HSE06 gives NdZnSbO (P4/nmm) a volume of 21 Å³/atom.
r2SCAN+rVV10 gives Th2CsAs3 (P-3m1) a volume of 33 Å³/atom.
PBE0 gives HfSr2Si8O20 (I422) a volume of 13 Å³/atom.
r2SCAN predicts that Gd2Si2O7 (gadolinium pyrosilicate) (P2_1/c) has a volume of 12 Å³/atom. Experimentally, Gd2Si2O7 (P-1) has a volume of 12.29 Å³/atom (diffraction).
r2SCAN gives ScTcC2 (R3m) a volume of 11 Å³/atom.
r2SCAN+rVV10 predicts that Sc5Te7 (P21/m) has a volume of 29 Å³/atom.
r2SCAN gives CoGe4As2 (P-3m1) a volume of 22 Å³/atom.
r2SCAN predicts that MgSi2B12 (Cmc2_1) has a volume of 9 Å³/atom. When MgSi2B12 (Pnma) is measured, the volume is 9.35 Å³/atom (diffraction).
r2SCAN+D4 predicts that MoHfTe4 (Pmn2_1) has a volume of 29 Å³/atom.
r2SCAN+rVV10 gives In2CsSbTe2 (P-4m2) a volume of 38 Å³/atom.
HSE06+D3 predicts that CuF2 (copper(II) fluoride) (Cmc2_1) has a volume of 12 Å³/atom. In the lab, CuF2 (P21/c) shows a volume of 11.45 Å³/atom (diffraction).
r2SCAN+D4 gives Hf5Sc3YGe8Se24 (Cm) a volume of 25 Å³/atom.